Net moment: theory against experiment

Fe3PtN (Pm-3m)
- calculated, SCAN: 1.762 μB/atom
- calculated, DFT-PBEsol: 1.574 μB/atom
- calculated, TPSS: 1.643 μB/atom
- calculated, DFT (LDA): 1.61 μB/atom
- calculated, DFT (r2SCAN): 1.746 μB/atom
- experiment: 1.58 μB (saturation moment per atom, fcc)
- experiment: 1.55 μB (saturation moment per atom)

Mn2SnO4 spinel
- calculated, r²SCAN+U: 0 μB/atom
- experiment: 0.05 μB (saturation moment per atom, spinel, 0 K)
- experiment: 0.0543 μB (saturation moment per atom, spinel, magnetisation)
- experiment: 0.0529 μB (saturation moment per atom, inverse spinel, low temperature, canted spins)

Er (P63/mmc)
- calculated, DFT (LDA): 2.261 μB/atom
- calculated, hybrid DFT (HSE06): 3.756 μB/atom
- calculated, DFT (r2SCAN): 3.503 μB/atom
- calculated, DFT-PBEsol: 2.245 μB/atom
- calculated, LDA+U: 2.072 μB/atom
- experiment: 9.1 μB (saturation moment per atom)
- experiment: 9 μB (saturation moment per atom)
- experiment: 8.8 μB (saturation moment per atom, hcp, in strong magnetic field)

EuMg2Bi2 (P-3m1)
- calculated, DFT-PBE: 1.399 μB/atom
- calculated, r²SCAN+D4: 1.4 μB/atom
- calculated, DFT (LDA): 1.399 μB/atom
- calculated, DFT (r2SCAN): 0 μB/atom
- calculated, DFT-PBEsol: 1.4 μB/atom
- experiment: 1.36 μB (saturation moment per atom, trigonal CaAl2Si2-type, single crystal, 2 K, SQUID magnetometry)